r²SCAN+rVV10 gives ScSe2S (Cmcm, #63) a modulus of elasticity in shear of 32 GPa and a modulus of elasticity in tension of 81 GPa.

r2SCAN meta-GGA gives Cu3Ti-type SnCu3 an incompressibility of 125 GPa. Experiment gives SnCu3 (Pmmn) a bulk modulus of 113.8 GPa (ultrasonic pulse-echo).

HSE06 hybrid DFT gives SrIn2S4 (strontium indium sulfide) (Fddd, #70) a calculated band gap of 3.23 eV.

r2SCAN meta-GGA predicts that orthorhombic CaVO3 (Pnma) has a cell volume per atom of 10.7 Å^3/atom.

r2SCAN meta-GGA gives Ni7Co3(310) surface (C2/m, #12) an E_surf of 2.45 J m-2.

DFT (PBEsol) gives Bi2Ba (Cmcm, #63) a cell volume per atom of 35.3 Å^3/atom.

r²SCAN+rVV10 predicts that the (11-20) facet of BeTe (beryllium telluride) (P63mc, #186) has an ionization potential (IP) of 5.59 eV.

r2SCAN meta-GGA predicts that Ga6Au4K (I4/mmm, #139) has a min. plasma freq. over all directions of 3.67 eV, a maximum plasma frequency over all directions of 6.00 eV, a root-mean-square band velocity at EF of 7.58 10⁵ m/s, a ρ0λ of 13.9 10⁻¹⁶ Ω m², a ρλ figure of merit along the optimum axis of 11.2 10⁻¹⁶ Ω m² and a resistivity scaling figure of merit ρ0 × λ (worst axis) of 26.8 10⁻¹⁶ Ω m².

r2SCAN meta-GGA predicts that Cu2YCaSrSi2S (R3m, #160) has a cell volume per atom of 21.3 Å^3/atom.

r²SCAN+rVV10 predicts that InCsGe2I6 (R3, #146) has a ΔEf of -0.62 eV per atom.

r2SCAN meta-GGA gives PtSrO3 (Cmcm, #63) a cell volume per atom of 12.5 Å^3/atom.

r²SCAN+rVV10 gives Cs2W3Mo3Te6 (P-6) (temperature: 300) a lattice thermal conductivity κL in the c direction at 300 K from the phonon BTE with the r2SCAN functional of 5.16 W/mK.

r²SCAN, for the best-conducting or the mean polarisation gives Cd3Mg2Sr (P6/mmm, #191) (remark: above a zero of ε1 at 1.19 eV that is too damped to count) an energy of the first plasmon for the polarisation of highest conductivity or averaged over polarisations of 8.95 eV.

r2SCAN meta-GGA predicts that Be2RuNi (Fm-3m, #225) has an incompressibility of 215 GPa.

r²SCAN+rVV10 predicts that Bi28Sn11Sr28K4 (P222, #16) has a cell volume per atom of 38.8 Å^3/atom.

r2SCAN meta-GGA gives AlNa2K3Ge2S8 (C2, #5) a lattice thermal conductivity along the a axis at 300 K from the Boltzmann transport equation with r2SCAN of 1.10 W/mK, a lattice thermal conductivity along the b axis at 300 K (BTE, r2SCAN) of 0.45 W/mK, a lattice thermal conductivity κL in the c direction at 300 K from the phonon BTE with the r2SCAN functional of 0.58 W/mK, a MFP below which phonons contribute 50% of κ_lat at 300 K (r²SCAN, BTE) of 11.6 nm, a direction-averaged phonon thermal conductivity of the isotopically pure crystal at 300 K from the Boltzmann transport equation with r2SCAN of 0.74 W/mK and a four-phonon scattering rate of heat-carrying phonons normalized to their total rate at 300 K (Boltzmann equation, r2SCAN functional) of 12.8 %.

the bands' velocities (r²SCAN, with PBEsol's spin-orbit correction) gives Zn3Ta (Pm-3m, #221) (spin-orbit: if heavy) an unscreened plasma frequency (r2SCAN, spin-orbit corrected where applicable) of 4.74 eV.

r2SCAN meta-GGA gives Cr5GaSe8 (C2/m, #12) a modulus of elasticity in shear of 28 GPa and a modulus of elasticity in tension of 72 GPa.

HSE06 hybrid DFT gives Cd3MgSb8 (C222, #21) a calculated direct band gap of 0.72 eV.

r2SCAN meta-GGA gives GaSi2P (R3m, #160) (temperature: 300, grain: 20) a largest eigenvalue of κ_lat (r2SCAN, phonon BTE, T = 300 K) of 65.84 W/mK, a direction-averaged phonon thermal conductivity of the isotopically pure crystal at 300 K from the Boltzmann transport equation with r2SCAN of 65.09 W/mK, a four-phonon scattering rate of heat-carrying phonons normalized to their total rate at 300 K (Boltzmann equation, r2SCAN functional) of 5.7 %, a MFP below which phonons contribute 50% of κ_lat at 300 K (r²SCAN, BTE) of 370.8 nm, a lattice thermal conductivity along the a axis at 300 K from the Boltzmann transport equation with r2SCAN of 65.84 W/mK and a lattice thermal conductivity along the b axis at 300 K (BTE, r2SCAN) of 65.84 W/mK.

r2SCAN meta-GGA gives the (310) surface of Mg2GeO4 (Fd-3m) an E_surf of 1.86 J m-2.

r2SCAN meta-GGA gives Hf2GeN4(100) surface (Fd-3m, #227) a work function Φ of 4.87 eV.

r2SCAN meta-GGA gives SnPo (P213, #198) a ΔEf of -0.10 eV per atom.

r2SCAN meta-GGA predicts that the (0001) surface of CsCu3O2 (P-3m1) has an ionization potential (IP) of 2.10 eV.

r2SCAN meta-GGA gives AlGa4Mg2 (I4/mmm, #139) a cell volume per atom of 18.7 Å^3/atom.

r2SCAN meta-GGA gives π-SnSe (P213) a ΔEf of -0.44 eV per atom. When SnSe (SOL-B) is measured, the formation enthalpy is -22.6 kcal/mol, or -0.49 eV/atom (298 K).

r2SCAN meta-GGA predicts that CoMnSi4(101) surface (Cmce, #64) (non-spin-polarized) has an E_surf of 1.84 J m-2.

r²SCAN+rVV10 gives the (0001) surface of Hf2N (R-3m) a work function Φ of 4.84 eV.

r²SCAN+rVV10 gives RbKB24N24(N3)2 (P1) a cell volume per atom of 10.9 Å^3/atom.

r2SCAN meta-GGA gives CdHgTe2 (I-42d, #122) a modulus of elasticity in shear of 14 GPa and a modulus of elasticity in tension of 37 GPa.

Boltzmann equation in PET-MAD, on a structure that the potential relaxed and DFT didn't predicts that Sn3Mg4O10 (P-1, #2) (temperature: 300) has a mean phonon thermal conductivity κph at 300 K from the Peierls-Boltzmann equation with a learned interatomic potential of 7.31 W/mK, a lattice thermal conductivity (LTC) along the highest-LTC direction, MLFF-based BTE, 300 K of 8.02 W/mK, a κL along the lowest-κ direction at 300 K (MLIP, BTE) of 6.64 W/mK, a highest-to-lowest directional ratio of lattice thermal conductivity κl at 300 K obtained by solving the BTE with a machine learning potential (MLP) of 1.21, an orientation-averaged phonon thermal conductivity at 300 K excluding phonon-isotope scattering (BTE with MLIP force constants) of 7.46 W/mK and a MLIP-BTE average phonon linewidth normalized by frequency at 300 K of 1.40 %.

r2SCAN meta-GGA gives Cr2Mg6S9 (P-31m, #162) a ΔEf of -1.45 eV per atom.